Simulation summary

Within r2SCAN meta-GGA, a nanosheet of orthorhombic Sn3ZnO4 (#38) (layer number N = 1) (remark: doubtful) is found to have a mean electron effective mass of 0.92 electron masses. Within r2SCAN meta-GGA, a cubic Li2CaGe(110) slab (#225) (film thickness 11.6 Å) is found to have a work function of 2.9 eV. The (001) surface of BiRhO3 (Pnma) (8.0 Å film) was studied in r2SCAN meta-GGA, where its ionization potential equals 4.2 eV. thortveitite-type Mn2P2O7 was studied in r2SCAN meta-GGA (remark: not the ground state), where its largest spin moment on one atom equals 4.408 μB. Pt2CuZn (I4/mmm) was studied in DFT (PBEsol), where its computed band gap equals 0.0 eV. Neutral W_Nb in orthorhombic TaNb2WS8 (#44) (supercell of 24 atoms) was studied in r²SCAN+D3(BJ) (remark: doubtful: the cells may differ in a second way, such as a distortion that only some of them made, so their differences needn't come from the stated change), where its density of states within about 0.4 eV of the Fermi level equals 0.458 states/eV per atom. Within r2SCAN meta-GGA, neutral v_Mg (10-fold site) in monoclinic Mg9LaSc2 (#12) (supercell of 36 atoms) is found to have a density of states within about 0.4 eV of the Fermi level of 0.858 states/eV per atom. Pd substituting for Nb in fergusonite LaNbO4 (C2/c) (1 in 4) was studied in DD-RSH-CAM (remark: doubtful), where its computed widest gap near the Fermi level equals 2.480 eV. Measurements on undoped LaNbO4 (monoclinic fergusonite, C2/c) find a band gap of 4.35 eV (powder, UV-vis diffuse reflectance). cubic LiCu3TiTe4 (#215) was studied in HSE12s, where its computed widest gap near the Fermi level equals 1.714 eV and its computed gap between filled and empty levels equals 1.714 eV. When it is measured, the band gap is 1.34 eV (powder, diffuse reflectance). a monoclinic K3Sb2(110) slab (#15) (film thickness 6.4 Å) was studied in r²SCAN+rVV10, where its electron affinity equals 1.4 eV. Within HSE06 hybrid DFT, monoclinic HfTiNbSi6 (#8) is found to have a density of states within about 0.4 eV of the Fermi level of 0.417 states/eV per atom. As_Pt (site 2 of 2) in D022 VPt3 (on 1 of 24 sublattice sites) was studied in r²SCAN+D3(BJ), where its density of states within about 0.4 eV of the Fermi level equals 0.756 states/eV per atom, its spin polarisation near the Fermi level equals 41.58 % and its largest spin moment on one atom equals 1.520 μB. The (10-11) surface of La2AuAl6Ge4 (R-3m) (3.7 Å film) was studied in r²SCAN+SOC, where its work function equals 4.2 eV. A neutral S vacancy (site 1 of 7) in TaMo3S7Te (P3m1) (36-atom cell, from the pure elements) was studied in PET-OMat-S (machine-learned potential) (remark: doubtful: it includes the strain energy of another functional's geometry), where its formation energy equals 3.1 eV. a tetragonal La2PdGa(110) slab (#123) (film thickness 7.7 Å) was studied in r2SCAN meta-GGA (remark: doubtful), where its density of states within about 0.2 eV of the Fermi level equals 0.824 states/eV per atom. Within DD-PBE0, tetragonal ZrGeO4 (#88) is found to have a computed widest gap near the Fermi level of 6.229 eV and a computed gap between filled and empty levels of 6.229 eV. a tetragonal LaTa2Ru3(110) slab (#123) (film thickness 4.4 Å) was studied in HSE06 hybrid DFT, where its computed band gap equals 0.0 eV. P substituting for O in Hf6O (C2/m) (1 in 4) was studied in r²SCAN+rVV10, where its density of states within about 0.4 eV of the Fermi level equals 0.586 states/eV per atom. Within r²SCAN+rVV10, monoclinic Pb4SnSe2Te3 (#8) (remark: doubtful: it includes the strain energy of another functional's geometry) is found to have a formation energy of -0.5 eV per atom. Neutral H_i in rhombohedral Pb2AsI (#160) (supercell of 28 atoms) was studied in AM05, where its density of states within about 0.4 eV of the Fermi level equals 0.173 states/eV per atom. a tetragonal BaCa2Mg(110) slab (#123) (film thickness 5.5 Å) was studied in r²SCAN+SOC, where its surface energy equals 0.4 J/m². Within r²SCAN+D3(BJ), As substituting for Te (site 5 of 5) in Zr4SnSe5Te5 (P3m1) (1 in 15) is found to have a density of states within about 0.4 eV of the Fermi level of 0.226 states/eV per atom. a tetragonal Zr2Si(100) slab (#139) (film thickness 5.8 Å) was studied in DFT-LDA (remark: doubtful: it includes the strain energy of another functional's geometry), where its surface energy equals 2.2 J/m². a rhombohedral Ba2Pt(11-20) slab (#166) (film thickness 6.8 Å) was studied in WC, where its density of states within about 0.2 eV of the Fermi level equals 0.673 states/eV per atom. ramsdellite-type TiO2 was studied in HSE06 hybrid DFT, where its volume equals 11 Å³ per atom. Measurements on it find a volume of 11.43 Å³/atom (diffraction). Within r2SCAN meta-GGA, rhombohedral Ba2CaAu (#160) is found to have a formation energy of -0.4 eV per atom. Within r²SCAN+rVV10, an orthorhombic Mn2ZrWO8(100) slab (#65) (film thickness 9.7 Å) (remark: not the ground state) is found to have a largest spin moment on one atom of 4.162 μB. a tetragonal Sr5Au4Ge(101) slab (#123) (film thickness 11.0 Å) was studied in r2SCAN meta-GGA (remark: doubtful), where its density of states within about 0.2 eV of the Fermi level equals 0.619 states/eV per atom. Y3CBi (P4/mbm) was studied in DFT (PBEsol), where its formation energy equals -0.6 eV per atom. Within DFT (PBEsol), Zr_Ti in cubic TiF3 (#221) (on 1 of 8 sublattice sites) is found to have a density of states within about 0.4 eV of the Fermi level of 0.537 states/eV per atom, a spin polarisation near the Fermi level of 90.73 %, a net spin moment of the cell of 8 μB and a largest spin moment on one atom of 0.878 μB. Within HISS+SOC, the (100) surface of Rb2NiSb2 (Cmcm) (11.0 Å film) (remark: doubtful: the gap is so narrow that the bands may be crossed or inverted) is found to have a computed smallest direct gap of 0.298 eV. Within r²SCAN+SOC, Mg_In (site 3 of 3) in tetragonal AgIn5 (#123) (on 1 of 20 sublattice sites) is found to have a density of states within about 0.4 eV of the Fermi level of 0.411 states/eV per atom.